First-principles data

According to Stillinger-Weber (force field), monoclinic Zn2Hg2S2TeSe (Pm, No. 6) (-1.5% biaxial strain in the (001) plane, other dimensions held) has a strain energy of 5.966 meV/atom and an avg. in-plane stress (+ = tension) of -2.578 GPa.

At the GW (G0W0@PBE) level, C3Si (P3m1) (+1.2% shear strain between [0001] and [1-100]) shows a calculated band gap E_g of 2.01 eV.

At the DFT-PBE level, monoclinic Pt2PdNiSi4 (Pm, No. 6) (remark: doubtful: it includes the strain energy of another functional's geometry) shows an enthalpy of formation of -0.58 eV/atom.

At the PBE+D3(BJ) level, trigonal barium chloride (P-3m1, No. 164) shows a mean atomic volume of 34.9 Å³/atom. In the lab, BaCl2 (Fm-3m) shows a volume of 32.95 Å³/atom (diffraction).

At the DFT-PBEsol level, PaN (P63/mmc) shows an enthalpy of formation of -1.26 eV/atom.

At the HSEsol level, orthorhombic ordered WSe1.5Te0.5 (Pmc2_1, No. 26) shows a calculated smallest valence-to-conduction band gap at the same k-point of 1.485 eV.

At the DFT-PBEsol level, monoclinic W3MnCo4P4 (Pm, No. 6) (-1.6% biaxial strain in the (010) plane) shows a mean atomic volume of 11.4 Å³/atom.

At the DFT-PBE level, rhombohedral Hf3C2 (R3m, No. 160) shows an enthalpy of formation of -0.81 eV/atom.

According to DFT-PBE, cubic silver niobate (Pm-3m, No. 221) has a mean atomic volume of 12.8 Å³/atom. In the lab, AgNbO3 (Pbcm) shows a volume of 12.15 Å³/atom (292 K, diffraction).

At the PW91 level, rhombohedral LaYAlScO6 (R3, No. 146) shows a lowest optical phonon frequency at Γ (imaginary shown as negative) of 119.5 cm^-1.

At the DFT-r2SCAN level, orthorhombic Sn11VO24 (Pmm2, No. 25) (remark: doubtful) shows a D(E) averaged from about 0.4 eV below to about 0.4 eV above E_F of 0.065 states/eV per atom and a spin polarisation near the Fermi level of 56.67 %.

At the DFT-PBE level, hexagonal CrNiAs (P-62m, No. 189) shows an enthalpy of formation of -0.20 eV/atom.

According to WC, bcc iron (Im-3m, No. 229) has a magnetic moment per atom of 2.06 Bohr magnetons per atom. In the lab, it shows a saturation moment per atom of 2.2 μB (bcc).

According to DFT-r2SCAN, rhombohedral MgCdGeSiO6 (R3, No. 146) has a length of lattice vector a of 4.949 Å, a c lattice constant of 14.23 Å, a density ρ of 5.505 g/cm³, a ⟨d_NN⟩ of 1.872 Å, a min. Mg–1NN distance of 2.043 Å and a largest Mg–ligand distance in the first coordination shell of 2.220 Å.

According to DFT-PBEsol, tetragonal IrRh2Al (P4/mmm, No. 123) has a bulk modulus B of 263 GPa.

At the DFT-r2SCAN level, orthorhombic Ti3CoPd2Ge3 (Amm2, No. 38) shows a calculated band gap E_g of 0.00 eV.

At the DFT-PBE level, orthorhombic Fe3CoPt4Ni4 (Pmm2, No. 25) (+2% uniaxial strain along [100], other dimensions held) shows a ⟨d_NN⟩ of 2.588 Å, a min. Fe–1NN distance of 2.515 Å and a largest Fe–ligand distance in the first coordination shell of 2.745 Å.

At the vdW-DF-cx level, monoclinic lithium iridate (C2/m, No. 12) shows a mean atomic volume of 12.9 Å³/atom.

At the vdW-DF-cx level, trigonal CsAu3O2 (P-3m1, No. 164) (-2.25% biaxial strain in the (10-10) plane, other dimensions held) (remark: doubtful: it relaxed to a cell whose proportions differ from the given one's by over 8%) shows a calculated band gap E_g of 1.30 eV.

According to DFT-PBEsol, monoclinic Ni3CdGe4Se8 (Pm, No. 6) has a D(E) averaged from about 0.4 eV below to about 0.4 eV above E_F of 0.561 states/eV per atom.

According to r²SCAN+rVV10, trigonal ordered TiSe0.5Te1.5 (P3m1, No. 156) has an electronic DOS g(E_F) of 0.160 states/eV per atom.

At the DFT-PBEsol level, rhombohedral ordered In0.5Ga0.5As (R3m, No. 160) (on the lattice of InGaP2) shows a lowest optical phonon frequency at Γ (imaginary shown as negative) of 30.81 cm^-1.

According to PET-OMat-S (machine-learned potential), orthorhombic InGa2Sb3 (Imm2, No. 44) has a bulk modulus B of 41 GPa.

At the PET-OMAD-S (machine-learned potential) level, monoclinic Li3In2CoO6 (C2/m, No. 12) shows a bulk modulus B of 107 GPa.

According to PET-MAD-S 1.6 (machine-learned potential), Be (P63/mmc) (-1.6% biaxial strain in the (0001) plane) has a mean atomic volume of 7.7 Å³/atom. When unstrained Be (P63/mmc) is measured, the volume is 8.11 Å³/atom (diffraction).

At the DFT-PBEsol level, orthorhombic ordered Ge0.25Si0.75O2 (Cmmm, No. 65) (+1.6% biaxial strain in the (001) plane) shows a hole conductivity effective mass (directional harmonic mean) of 1.305 m₀, a strain energy of 5.505 meV/atom and an avg. in-plane stress (+ = tension) of 6.918 GPa.

According to DFT-PBEsol, hexagonal MnPtGa (P6_3/mmc, No. 194) (-0.5% uniaxial strain along [1-100]) has a mean atomic volume of 14.2 Å³/atom. In experiments on unstrained MnPtGa (P63/mmc), the volume is 15.08 Å³/atom (diffraction).

According to DFT-r2SCAN, monoclinic BiCrO2F2 (C2/c, No. 15) has a magnetic moment per atom of 0.00 Bohr magnetons per atom.

At the GW (G0W0@PBE) level, rhombohedral sodium bismuth sulfide (R-3m, No. 166) shows a calculated band gap E_g of 2.15 eV. When NaBiS2 (alloy, Fm-3m) is measured, the band gap is 1.4 eV (nanostructure, optical absorption).

At the DFT (LDA) level, orthorhombic Fe3Co4Pd5 (Pmmm, No. 47) shows a D(E) averaged from about 0.4 eV below to about 0.4 eV above E_F of 0.964 states/eV per atom, a spin polarisation near the Fermi level of -63.78 % and a largest on-site spin moment of 3.011 μB.

At the DFT (LDA) level, monoclinic Ga5AlN6 (Cm, No. 8) (-3.6% uniaxial strain along [010]) shows a calculated smallest valence-to-conduction band gap at the same k-point of 2.062 eV.

According to DFT-PBEsol, monoclinic BaPbSn2S4 (C2/m, No. 12) (+0.5% biaxial strain in the (010) plane) has a largest Pb–ligand distance in the first coordination shell of 2.979 Å and an out-of-plane strain normal to (010) of -0.373 %.